rVV10 run on C₆F₄I₂ (space group P2₁/c, no. 14), under 1 GPa pressure finished: cell volume per atom = 16 A^3/atom; vs expt.: C6F4I2 (P21/c) at ambient pressure: volume 17.39 Å³/atom (180 K, diffraction)
DFT-r2SCAN run on CeCu2Si2 (space group I4/mmm), at 4 GPa finished: cell volume per atom = 16 A^3/atom; vs expt.: CeCu2Si2 (I4/mmm) at ambient pressure: volume 16.59 Å³/atom (198 K, diffraction)
DFT-PBEsol run on cobalt manganese sulfide CoMnS₃ (space group P2₁/m, no. 11) finished: cell volume per atom = 14 A^3/atom
DFT-PBEsol run on palladium lithium antimonide Pd₅Li₂Sb (space group I4/mmm, no. 139) finished: cell volume per atom = 14 A^3/atom
PET-OMat-S (machine-learned potential) run on Ti-Fe-Co-In compound TiFeCoIn (space group F4̄3m, no. 216) finished: cell volume per atom = 14 A^3/atom
DFT-PBEsol run on Sr₆CTeCl₆ (space group P4/mmm, no. 123) finished: cell volume per atom = 30 A^3/atom
DFT-r2SCAN run on Cd6LaSc (space group P4/mmm) finished: cell volume per atom = 23 A^3/atom
rev-vdW-DF2 run on zirconium tin selenide ZrSnSe₄ (space group P2/m, no. 10) finished: cell volume per atom = 26 A^3/atom
DFT-PBEsol run on Sc2In3AlN6 (space group P3m1) finished: cell volume per atom = 11 A^3/atom
DFT-r2SCAN run on wurtzite ZnS (space group P6₃mc, no. 186) finished: cell volume per atom = 19 A^3/atom; vs expt.: volume 19.81 Å³/atom (diffraction)
BEEF-vdW run on CsMnOSe (space group P4/nmm, no. 129) (remark: not the ground state) finished: cell volume per atom = 27 A^3/atom
r2SCAN+SOC run on Sr-Cd-Ga compound Sr₄Cd₃Ga (space group Pmm2, no. 25) finished: cell volume per atom = 34 A^3/atom
DFT-HSE06 run on Ag₃AsS₄ (space group Pmn2₁, no. 31) finished: cell volume per atom = 23 A^3/atom; vs expt.: volume 22.33 Å³/atom (diffraction)
DFT-PBEsol run on ZrAu2Al (space group Fm-3m) finished: cell volume per atom = 18 A^3/atom
DFT-HSE06 run on lead hafnium titanium oxide Pb₅Hf₃Ti₂O₁₅ (space group R3m, no. 160), under 15 GPa pressure finished: cell volume per atom = 12 A^3/atom
SevenNet-l3i5 (machine-learned potential) run on silver copper oxide Ag₂Cu₂O₃ (space group I4₁/amd, no. 141), under 6 GPa pressure finished: cell volume per atom = 13 A^3/atom; vs expt.: Ag2Cu2O3 (I41/amd) at ambient pressure: volume 13.22 Å³/atom (diffraction)